Computed values

## rhombohedral TlLi2AsI6 (R-3, rhombohedral)
MACE-MPA-0 (machine-learned potential) results
elastic stiffness c44: 4.44 GPa
ν_VRH: 0.263
speed of sound (longitudinal, polycrystalline): 2.037 km/s
vt (polycrystal): 1.155 km/s
θD from elastic constants: 112.1 K

## rhombohedral Cd3MgS2Se2 (R3m, rhombohedral)
PET-MAD-S 1.6 (machine-learned potential) results
elastic stiffness c44: 34.50 GPa
ν_VRH: 0.289
speed of sound (longitudinal, polycrystalline): 4.537 km/s
vt (polycrystal): 2.470 km/s
θD from elastic constants: 297.6 K

## tetragonal Ga2TlAg3Se6 (I-4, tetragonal)
PET-MAD-S 1.6 (machine-learned potential) results
elastic stiffness c44: 21.01 GPa
ν_VRH: 0.361
speed of sound (longitudinal, polycrystalline): 3.462 km/s
vt (polycrystal): 1.613 km/s
θD from elastic constants: 182.0 K

## rhombohedral LuNaTe2 (R-3m, rhombohedral)
PET-OMAD-S+D3(BJ) (machine-learned potential) results
elastic stiffness c44: 22.66 GPa
ν_VRH: 0.274
speed of sound (longitudinal, polycrystalline): 3.014 km/s
vt (polycrystal): 1.683 km/s
θD from elastic constants: 183.8 K

## Pb2Cd3SnS6 (P3m1)
PET-OMAD-S (machine-learned potential) results
elastic stiffness c44: 35.96 GPa
ν_VRH: 0.317
speed of sound (longitudinal, polycrystalline): 3.899 km/s
vt (polycrystal): 2.019 km/s
θD from elastic constants: 239.4 K

## rhombohedral AgCd2RhMg4 (R-3m, rhombohedral)
SevenNet-0 (machine-learned potential) results
elastic stiffness c44: 7.32 GPa
ν_VRH: 0.438
speed of sound (longitudinal, polycrystalline): 3.522 km/s
vt (polycrystal): 1.169 km/s
θD from elastic constants: 148.9 K

## rhombohedral ZnGeH6 (R-3, rhombohedral)
SevenNet-l3i5 (machine-learned potential) results
elastic stiffness c44: 15.31 GPa
ν_VRH: 0.269
speed of sound (longitudinal, polycrystalline): 3.872 km/s
vt (polycrystal): 2.178 km/s
θD from elastic constants: 331.6 K

## trigonal Zn3Hg3SeTe5 (P3m1, trigonal)
Stillinger-Weber (force field) results
elastic stiffness c44: 16.44 GPa
ν_VRH: 0.340
speed of sound (longitudinal, polycrystalline): 3.216 km/s
vt (polycrystal): 1.583 km/s
θD from elastic constants: 170.6 K

## tetragonal Co2Nb2SiGe (P-4m2, tetragonal)
MACE-MPA-0 (machine-learned potential) results
elastic stiffness c44: 85.24 GPa
ν_VRH: 0.318
speed of sound (longitudinal, polycrystalline): 6.507 km/s
vt (polycrystal): 3.362 km/s
θD from elastic constants: 449.4 K

## tetragonal Ga2CuPt2MnTi2 (P-4m2, tetragonal)
MACE-MPA-0 (machine-learned potential) results
elastic stiffness c44: 65.80 GPa
ν_VRH: 0.364
speed of sound (longitudinal, polycrystalline): 4.428 km/s
vt (polycrystal): 2.046 km/s
θD from elastic constants: 281.4 K

## chalcopyrite SnCdAs2 (I-42d, tetragonal)
PBEsol results
elastic stiffness c44: 31.82 GPa
ν_VRH: 0.310
speed of sound (longitudinal, polycrystalline): 3.913 km/s
vt (polycrystal): 2.055 km/s
θD from elastic constants: 225.5 K
measured: transverse speed of sound 2.06 km/s, Debye temperature 228 K (chalcopyrite, ceramic, calorimetric, heat capacity)

## SrHg4Ge3 (P4/mmm)
MACE-MPA-0 (machine-learned potential) results
elastic stiffness c44: 7.78 GPa
ν_VRH: 0.425

## tetragonal GaZn2AuCa (I4mm, tetragonal)
PET-OMat-S (machine-learned potential) results
elastic stiffness c44: 17.72 GPa
ν_VRH: 0.390
speed of sound (longitudinal, polycrystalline): 3.426 km/s
vt (polycrystal): 1.454 km/s
θD from elastic constants: 179.7 K

## trigonal Al3In3As2Sb4 (P3m1, trigonal), constrained to the Ga3Al3As2Sb4 lattice
PET-OMAD-S (machine-learned potential) results
elastic stiffness c44: 18.68 GPa
ν_VRH: 0.368
speed of sound (longitudinal, polycrystalline): 4.423 km/s
vt (polycrystal): 2.022 km/s
θD from elastic constants: 226.5 K

## Cs2TeO4 (I4/mmm)
SevenNet-0 (machine-learned potential) results
remark: doubtful: it relaxed to a cell whose proportions differ from the given one's by over 8%
elastic stiffness c44: 9.47 GPa
ν_VRH: 0.189
speed of sound (longitudinal, polycrystalline): 3.093 km/s
vt (polycrystal): 1.916 km/s
θD from elastic constants: 228.0 K

## trigonal Mo4Ru3Nb2 (P-3m1, trigonal)
MACE-MPA-0 (machine-learned potential) results
elastic stiffness c44: 58.00 GPa
ν_VRH: 0.390
speed of sound (longitudinal, polycrystalline): 5.845 km/s
vt (polycrystal): 2.479 km/s
θD from elastic constants: 332.6 K

## L12 Rh3Ta
LDA results
elastic stiffness c44: 220.6 GPa
ν_VRH: 0.263
speed of sound (longitudinal, polycrystalline): 6.148 km/s
vt (polycrystal): 3.486 km/s
θD from elastic constants: 479.5 K

## trigonal ZnHgCd4S6 (P3m1, trigonal)
Stillinger-Weber (force field) results
elastic stiffness c44: 33.40 GPa
ν_VRH: 0.268
speed of sound (longitudinal, polycrystalline): 4.758 km/s
vt (polycrystal): 2.677 km/s
θD from elastic constants: 307.7 K

## hexagonal AuNaTe (P63/mmc, hexagonal)
PBEsol results
elastic stiffness c44: 6.13 GPa
ν_VRH: 0.337
speed of sound (longitudinal, polycrystalline): 2.698 km/s
vt (polycrystal): 1.336 km/s
θD from elastic constants: 150.4 K

## rhombohedral In3SrBa2Si3H3 (R3, rhombohedral)
MACE-MPA-0 (machine-learned potential) results
elastic stiffness c44: 34.05 GPa
ν_VRH: 0.238
speed of sound (longitudinal, polycrystalline): 4.106 km/s
vt (polycrystal): 2.408 km/s
θD from elastic constants: 281.6 K

## tetragonal InGeTe2 (P4/mmm, tetragonal)
SevenNet-0 (machine-learned potential) results
elastic stiffness c44: 13.24 GPa
ν_VRH: 0.295
speed of sound (longitudinal, polycrystalline): 3.609 km/s
vt (polycrystal): 1.947 km/s
θD from elastic constants: 210.9 K

## hexagonal Al3Ru (P63/mmc, hexagonal)
SevenNet-l3i5 (machine-learned potential) results
elastic stiffness c44: 16.00 GPa
ν_VRH: 0.420
speed of sound (longitudinal, polycrystalline): 5.775 km/s
vt (polycrystal): 2.139 km/s
θD from elastic constants: 290.2 K

## rhombohedral Pb4Ni3 (R-3m, rhombohedral)
MACE-MPA-0 (machine-learned potential) results
elastic stiffness c44: 41.24 GPa
ν_VRH: 0.332
speed of sound (longitudinal, polycrystalline): 3.062 km/s
vt (polycrystal): 1.536 km/s
θD from elastic constants: 184.5 K

## tetragonal Ti2LaNaO6 (P4/mmm, tetragonal)
SevenNet-0 (machine-learned potential) results
elastic stiffness c44: 72.64 GPa
ν_VRH: 0.292
speed of sound (longitudinal, polycrystalline): 7.615 km/s
vt (polycrystal): 4.126 km/s
θD from elastic constants: 599.2 K